We ran MACE-MPA-0 (machine-learned potential) on ordered K₆CTe₀.₅Se₀.₅ (P2/m) and found that its G_VRH is 3.22 GPa, its E_Hill is 8.71 GPa, its maximum phonon frequency at Γ (simulation cell) is 262.5 1/cm, its mixing energy relative to K₆CSe and K₆CTe in the R3̄m structure is -0.760 meV per atom, its Voigt-Reuss-Hill Poisson ratio ν_VRH is 0.353 and its longitudinal wave speed c_L in a polycrystal is 3.073 km s⁻¹.

When neutral O at an interstitial site (Oᵢ) in rutile-type NiF₂ (F-rich case, periodic cell with 24 atoms) is calculated with PBEsol, the E_f is 2.64 eV.

We ran PBEsol on the (010) face of AlInScN₃ (Imm2) (6.7-Å-thick slab) and found that its surface energy σ is 1.03 J m-2.

We ran HSE06 on a 2D form of beta-GaSe (P6₃/mmc) (4-layer slab) and found that its calculated bandgap is 1.98 eV. Measurements on GaSe (P63/mmc) find a band gap of 3.5 eV (film, doped, 1 layer, 77 K, scanning tunnelling spectroscopy).

When a 2D form of PtHfS₄ (P2/m) (2-layer slab) is calculated with LDA, the E_vac − E_CBM is 5.41 eV.

We ran PBE on a neutral missing P atom (v_P) in WP (P6̄m2) (36-site supercell) and found that its mean outward displacement of first-shell atoms from the defect site is -0.010 angstrom and its largest displacement of a host atom is 0.059 angstrom.

We ran PBE on the (100) face of Al₄Ba (I4/mmm) (6.9-Å-thick slab) and found that its surface energy σ is 0.81 J m-2.

When LuLaO₃ (P2₁/m) is calculated with PBEsol (remark: doubtful: it includes the strain energy of another functional's geometry), the formation energy from the elements is -3.52 eV atom⁻¹.

We ran PBEsol on Ga₂NP (P3m1) and found that its DOS near E_F (about ±0.2 eV) is 0.088 states/eV per atom.

When the (100) face of Ni₂LuB₂C (I4/mmm) (3.4-Å-thick slab) is calculated with r²SCAN, the WF is 4.59 eV.

When the (001) face of CuP₂ (P2₁/c) (7.0-Å-thick slab) is calculated with PBE+D3(BJ) (remark: doubtful: it includes the strain energy of another functional's geometry), the surface energy σ is 1.60 J m-2.

We ran PET-OMat-S (machine-learned potential) on Y2Sc3AlN6 (C2/m) (remark: without LO-TO splitting) and found that its highest-frequency Γ mode without LO–TO splitting is 616 1/cm.